Simulation summary

ordered Ta₀.₅Nb₀.₅AsSb₀.₅P₀.₅ (Cm, #8)
functional: PBEsol
calculated energy gap: 0.00 eV

LuScGe₂O₇ (C2, #5)
functional: PBEsol
average distance from Ge to its 4 nearest neighbors: 1.760 angstrom

luzonite-type InGa3P4 (P-43m)
functional: PET-MAD-S 1.6+D3(BJ) (machine-learned potential)
formation energy per atom: -0.46 eV atom⁻¹

CsKTe₃ (cesium potassium telluride) (Cmc2₁, #36)
functional: PW91
harmonic average of the effective mass of holes over crystal directions: 0.946 m0

NbWS₃Se (P3m1, #156)
functional: PBE+D3(BJ)
bulk modulus B0: 60 GPa

Co₂AlPb₂ intermetallic (P3̄m1, #164), neutral V_Al defect, 30-atom simulation cell
functional: LDA
density of states within about 0.4 eV of the Fermi energy: 0.977 states/eV per atom
DOS spin polarization near EF: -13.22 %

pyrite-type RuS2 (Pa-3), Br substituting for S, 1 in 16
functional: PBEsol
remark: doubtful
M_tot per cell: 0.302 μB
maximum spin magnetic moment on a single atom: 0.068 μB

Sc3In2N5, (100) film, about 9 Å thick ({211} on the underlying cubic axes), with Al for the outermost Sc
functional: PW91
ionization energy: 4.65 eV

wurtzite MgTe (P63mc), neutral Mg vacancy, 36-atom cell
functional: HSE06
calculated largest energy gap near the Fermi level: 2.490 eV
calculated energy gap between occupied and unoccupied states: 0.108 eV
maximum spin magnetic moment on a single atom: 0.298 μB
experimental value: undoped MgTe (β, wurtzite, P63mc): band gap = 3.49 eV (direct)

Be₂PI (R3m, #160), atomically thin sheet, 1-layer slab
functional: r²SCAN+D3(BJ)-ATM
remark: doubtful
ionization energy: 5.34 eV

ordered W₀.₇₅Mo₀.₂₅S₀.₅Se₁.₅ (P3m1, #156), neutral S_Se defect (site 3 of 6), pure-element reservoirs, 36-atom supercell
functional: LDA
remark: doubtful: it includes the strain energy of another functional's geometry
formation enthalpy: -0.63 eV

KNa₂AuO₂ (potassium sodium gold oxide) (Pnnm, #58), Cl_O defect, 12.5% Cl doping
functional: PBE
cell parameter a: 5.863 angstrom
cell parameter along the b axis: 10.92 angstrom
c: 3.949 angstrom
average nearest-neighbor distance at the 4-coordinate dopant site: 2.772 angstrom
change in average atomic volume: 10.93 %

In3GaP4 (Cm), (010) surface, 4.1 Å film
functional: HSE06@PBE
calculated energy gap: 2.67 eV
experimental value: In0.75Ga0.25P (P63mc): band gap = 1.6 eV (nanostructure, 10 K, photoluminescence assigned to band-to-band emission)

BSbO₄ (100) (I4̄, #82), slab thickness = 9.6 Å
functional: HSE06@PBE
ionization energy: 7.92 eV

ordered W₀.₅Mo₀.₅ (100) (Cmmm, #65), slab thickness = 9.4 Å
functional: PW91
calculated energy gap: 0.00 eV

SnSiO4 (C2), (100) surface, 9.9 Å film
functional: r2SCAN
ionization energy: 7.13 eV

CdZn₂O₃ (cadmium zinc oxide) (P3m1, #156), neutral V_Cd defect (site 2 of 2), 36-atom simulation cell
functional: PBE
average outward displacement of the defect's nearest neighbors: 0.071 angstrom
largest host-atom relaxation distance: 0.240 angstrom

ferroelectric LiTaO3 (R3c)
functional: r2SCAN
remark: doubtful
electron effective mass: 1.03 m0

MnFeTe₂ (manganese iron telluride) (P3̄m1, #164)
functional: PBEsol
formation energy per atom: 0.00 eV atom⁻¹

RuRhAl2 (P4/mmm), (110) surface, 8.4 Å film
functional: LDA
work function: 4.98 eV

ordered Na₀.₅Li₀.₅CrO₂ (P1̄, #2), neutral Nᵢ defect, 32-atom simulation cell
functional: PBE
M_tot per cell: 1 μB
maximum spin magnetic moment on a single atom: 2.301 μB

α-cristobalite-like CO₂, Sb_C defect, 12.5% Sb doping
functional: HSE06@PBE
calculated largest energy gap near the Fermi level: 3.181 eV
calculated energy gap between occupied and unoccupied states: 1.500 eV
M_tot per cell: 1 μB
maximum spin magnetic moment on a single atom: 0.218 μB

ordered In₀.₅Ga₀.₅P₀.₅Sb₀.₅ (112̄0) (R3m, #160), slab thickness = 8.5 Å
functional: LDA
remark: doubtful: it includes the strain energy of another functional's geometry
specific surface energy: 0.68 J/m^2

Ba₅Ge₃ (barium germanide) (P4/ncc, #130), neutral V_Ge defect (next to 1 Ge), supercell of 32 atoms, under barium-rich conditions
functional: PBEsol
formation enthalpy: 0.33 eV